Computed values

formula; symmetry; case; lab value; functional; result
TiSnPb2O6; P4mm; -; -; r2SCANh; calculated minimum vertical band gap 3.538 eV
NbLiCl6; R-3; -0.8% uniaxial strain along [0001]; -; DFT (PBEsol); "hole eff. mass (directional harmonic avg.) 1.055 m_e; strain energy 0.307 meV/atom; uniaxial stress (+ tensile, − compressive) -0.282 GPa"
HfGeSi2O8; P3m1; at 3 GPa; -; DFT (PBE); electron effective mass m* 0.64 m_e
Ge2CO6; C2; -1.6% biaxial strain in the (001) plane; -; HSE06@PBE; calculated bandgap energy 5.7 eV
In2GaAlO6; Cm; +1% biaxial strain in the (100) plane; -; DFT (PBE); "a-axis lattice constant 12.52 Å; unit-cell parameter b 3.271 Å; unit-cell parameter c 6.090 Å; ρ 5.692 g/cm³; mean NN distance 1.932 Å; shortest center-to-vertex distance in the Ga coordination polyhedron 1.932 Å"
PbCdSe2; P4mm; at 4 GPa; -; rVV10; "density of states N(E) averaged over approximately EF ± 0.2 eV 0.220 states/eV per atom; Fermi velocity averaged over the Fermi surface 3.822 10⁵ m/s"
TaScSrBaO6; P4/nmm; -; -; DFT (PBEsol); electron effective mass m* 0.54 m_e
Ag2H6SeSO10; P1; -; -; r2SCAN meta-GGA; static dielectric constant ε0 7
ordered CdGe0.5Si0.5O3; R3; -; -; DFT (PBE); calculated bandgap energy 1.8 eV
InCuBr4; C2/m; -; -; PBE+D3(BJ); electron effective mass m* 0.39 m_e
FeBiO3; R3c; spins ferromagnetic; "FeBiO3 (rhombohedral R3c perovskite): a = 5.58, c = 13.9 Å (298 K, hexagonal axes); FeBiO3 (perovskite, R3c): density 8.331 g/cm³ (from unit-cell volume)"; DFT (PBEsol); "a-axis lattice constant 5.471 Å; unit-cell parameter c 13.40 Å; ρ 8.975 g/cm³; mean NN distance 2.035 Å"
PdNiV; P4/nmm; -; -; DFT (PBEsol); cell volume per atom 13 A^3/atom
ordered HgS0.4Se0.4Te0.2; I-4m2; -; -; PET-OMat-S (machine-learned potential); bulk modulus 42 GPa
In3PAs2; C222; -; -; DFT-LDA; E_form -0.2 eV per atom
CdLiPO4; I-4; -1.6% biaxial strain in the (110) plane; -; DFT (PBE); "strain energy 2.084 meV/atom; mean in-plane stress σ∥ (positive = tensile) -1.318 GPa"
Zn2MgSe3; P3m1; -; -; HSE06@PBE; calculated minimum vertical band gap 2.687 eV
Fe3K5O6; I-42d; -; -; PBE+U; cell volume per atom 19 A^3/atom
Sn4Ag; P-6m2; -; -; DFT (PBE); calculated bandgap energy 0.0 eV
MnSe; R-3m; -1% biaxial strain in the (0001) plane; -; PBEsol+U; net magnetic moment μ 0.0 μ_B/atom
ordered Si0.25Ge0.75O2; C2; -1% uniaxial strain along [010]; -; HSE06 hybrid DFT; calculated bandgap energy 5.8 eV
B2 RuHf; Pm-3m; -; a = 3.225 Å (diffraction); DFT-LDA; "a-axis lattice constant 3.180 Å; ρ 14.43 g/cm³; mean NN distance 2.754 Å"
ordered GeS0.125Se0.375Te0.5; C2/m; -; -; PET-MAD-S 1.6 (machine-learned potential); cell volume per atom 24 A^3/atom
GaAlAsN; I2_12_12_1; -; -; PET-OMat-S (machine-learned potential); "Voigt–Reuss–Hill shear modulus 62.25 GPa; isotropic Young's modulus in the Voigt–Reuss–Hill (VRH) scheme 155.1 GPa; νH 0.245; vL (polycrystal) 6.247 km/s; speed of sound (shear waves, polycrystal) 3.629 km/s; θD from the mean sound velocity 472.8 K"
Sc2O3; R3m; -; Sc2O3 (cubic, Ia-3): density 3.864 g/cm³ (298 K); DFT (PBEsol); "a-axis lattice constant 3.386 Å; unit-cell parameter c 18.23 Å; ρ 3.795 g/cm³; mean NN distance 2.041 Å; shortest center-to-vertex distance in the Sc coordination polyhedron 1.966 Å; maximum distance from Sc to its first-shell neighbors 2.237 Å"
ordered Ba0.5Ca0.5ZrO3; P4/mmm; at 3 GPa; -; DFT (PBE); cell volume per atom 14 A^3/atom
BiBeLi; P4/nmm; -; -; PET-OMat-S (machine-learned potential); lowest zone-center optical phonon frequency (negative if imaginary) 22.61 cm^-1
ordered Ga0.5Al0.5As0.5Sb0.5; Pmm2; -; -; DFT (PBE); calculated minimum vertical band gap 0.357 eV
H2MnO2; -; free-standing 2D crystal; -; PW91; lowest zone-center optical phonon frequency (negative if imaginary) 220.9 cm^-1
ordered ScGa0.5Al0.5O3; P-6m2; -; -; SevenNet-l3i5 (machine-learned potential); cell volume per atom 11 A^3/atom
Mo2S3Se; P21/m; -2.4% biaxial strain in the (001) plane; -; r2SCAN+D3(BJ); "strain energy 19.57 meV/atom; mean in-plane stress σ∥ (positive = tensile) -7.106 GPa"
WHfO5; I4mm; at 20 GPa; -; r2SCAN+rVV10; calculated minimum vertical band gap 1.910 eV
ordered In0.25Ga0.75Se; P3m1; +1% biaxial strain in the (0001) plane; -; PBE+D3(BJ); "hole eff. mass (directional harmonic avg.) 0.127 m_e; strain energy 1.472 meV/atom; mean in-plane stress σ∥ (positive = tensile) 0.967 GPa"